DFT results

[r2SCAN] hexagonal NbRu (P-6m2): average DOS within approximately ±0.2 eV of the Fermi level = 1.141 states/eV per atom, ⟨vF⟩ = 4.131 10⁵ m/s
[r2SCAN] orthorhombic Pb3ZrTi2O9 (Pmm2) (remark: doubtful): CBM effective mass = 1.22 m_0
[PBEsol] orthorhombic Sn4S3Se (Cmmm) (remark: doubtful: the gap is so narrow that the bands may be crossed or inverted): theoretical smallest valence-to-conduction band gap at the same k-point = 0.050 eV; vs experiment: SnS0.75Se0.25 (alloy, orthorhombic, Pnma): smallest direct gap = 1.2 eV (film, UV-Vis transmission)
[rev-vdW-DF2] hexagonal TiReTe4 (P-6m2), pressure: 4 GPa: atomic volume = 24.4 Å3/atom
[PBE] orthorhombic WMo (Cmme), biaxially strained by +1% in the (010) plane: atomic volume = 16.1 Å3/atom
[revPBE] orthorhombic HfZr3Se8 (Pmm2) (remark: doubtful: it includes the strain energy of another functional's geometry): ΔEf = -1.00 eV per atom
[SevenNet-0 (machine-learned potential)] rhombohedral LiAsO3 (R-3c), (0001) biaxial strain, ε∥ = +1.5%, ε⊥ = 0: E_strain = 2.390 meV atom⁻¹, mean in-plane stress σ∥ (positive = tensile) = 2.070 GPa
[HSE06@PBE] HfZrO3Te, sheet, uniaxial strain of +1% parallel to the shortest primitive vector: theoretical smallest valence-to-conduction band gap at the same k-point = 1.671 eV
[HSE06] monoclinic Pb3Sn2TiO9 (Pm): theoretical smallest valence-to-conduction band gap at the same k-point = 3.358 eV
[PBE] TaWS2Se2, sheet, +1.6% in-plane uniaxial strain perpendicular to the shortest lattice vector: average DOS within approximately ±0.2 eV of the Fermi level = 0.462 states/eV per atom, E_strain = 2.706 meV atom⁻¹, in-plane uniaxial stress (+ tensile, − compressive) = 1.756 N/m
[PET-OMat-S (machine-learned potential)] hP12-WB2, (10-10) biaxial strain, ε∥ = -2.4%, ε⊥ = 0: E_strain = 30.20 meV atom⁻¹, mean in-plane stress σ∥ (positive = tensile) = -23.06 GPa
[PET-OMat-S (machine-learned potential)] monoclinic GeSi2N4 (P2_1/m), [010]–[100] shear strain: +3%: E_strain = 2.592 meV atom⁻¹, shear stress τ = 2.467 GPa
[PBEsol] monoclinic PtNi3Si4 (Pm): cell length a = 5.230 Å, length of lattice vector b = 3.409 Å, c = 11.33 Å, theoretical density = 7.949 g/cm^3, ⟨dNN⟩ = 2.305 Å, cell angle beta (conventional cell) = 90.11 deg
[LDA] Pb2SeTe (P4/mmm) (remark: doubtful: the gap is so narrow that the bands may be crossed or inverted): theoretical Eg = 0.07 eV; vs experiment: PbSe0.5Te0.5 (alloy, Fm-3m): band gap = 0.3 eV (300 K, optical gap)
[GW (G0W0 from PBE)] wurtzite BAs (P63mc): theoretical Eg = 1.73 eV; vs experiment: BAs (F-43m): band gap = 1.8 eV (approximate value)
[rev-vdW-DF2] rhombohedral SnPt2Sb2Te6 (R3m), (0001) biaxial strain, ε∥ = -3%, ε⊥ = 0: average DOS within approximately ±0.4 eV of the Fermi level = 0.467 states/eV per atom, E_strain = 18.79 meV atom⁻¹, mean in-plane stress σ∥ (positive = tensile) = -4.005 GPa
[PBEsol] C, sheet, strained +1.5% along both in-plane axes (remark: doubtful): vacuum work function = 4.44 eV
[PBE+U] monoclinic V4Ni3AgO12 (C2/m): theoretical k-mesh bandgap (can be wider than the actual bandgap, values under 0.1 eV given as 0) = 0.00 eV
[PBE+D2] MnI2, sheet (remark: not the ground state; doubtful: it includes the strain energy of another functional's geometry): ΔEf = -0.71 eV per atom
[vdW-DF-cx] hexagonal HfAl (P-6m2): average DOS within approximately ±0.2 eV of the Fermi level = 1.055 states/eV per atom, ⟨vF⟩ = 3.808 10⁵ m/s
[PET-MAD-S 1.6 (machine-learned potential)] trigonal RuCoPtSi6 (P3m1), [1-100]–[0001] shear strain: +1.5%: E_strain = 0.471 meV atom⁻¹, shear stress τ = 0.752 GPa
[PBE] ferruccite (NaBF4): static k value = 4.7
[PBEsol] monoclinic Mg2ZnO3 (C2/m), biaxially strained by -2% in the (001) plane: E_strain = 8.577 meV atom⁻¹, mean in-plane stress σ∥ (positive = tensile) = -7.264 GPa
[PBEsol] hexagonal InGaP2 (P6_3mc), pressure: 2 GPa: average DOS within approximately ±0.2 eV of the Fermi level = 0.200 states/eV per atom
[PBE] CaMgF4 (P4/mmm): cell length a = 3.704 Å, c = 5.317 Å, theoretical density = 3.196 g/cm^3, ⟨dNN⟩ = 2.245 Å
[PBEsol] tetragonal In2GaP3 (I-4m2): bulk modulus B = 72 GPa
[PBEsol] orthorhombic FeAsO4 (Cmcm): largest atomic spin magnetic moment = 3.698 μ_B; vs experiment: FeAsO4 (P21/c): ordered moment = 4.01 μB (for Fe, 4.2 K, time-of-flight neutron powder diffraction)
[revPBE] cubic Li2WO4 (Fd-3m), biaxially strained by -1.2% in the (001) plane: theoretical Eg = 4.66 eV; vs experiment: unstrained Li2WO4 (R-3): optical gap = 4.1 eV (direct allowed Tauc fit, UV-Vis Kubelka-Munk Tauc plot)
[PBE] ZnHgBr4, sheet, strained +1.2% along both in-plane axes (remark: without LO-TO splitting): highest-frequency Γ mode without LO–TO splitting = 145 1/cm
[PBEsol] orthorhombic W3TaSi8 (Immm): average DOS within approximately ±0.4 eV of the Fermi level = 0.231 states/eV per atom
[rev-vdW-DF2] trigonal Ge2SbGaTe5 (P3m1), (0001) biaxial strain, ε∥ = +1.5%, ε⊥ = 0: average DOS within approximately ±0.2 eV of the Fermi level = 0.294 states/eV per atom
[PBEsol] brannerite-type ZnV2O6 (remark: doubtful): CBM effective mass = 1.56 m_0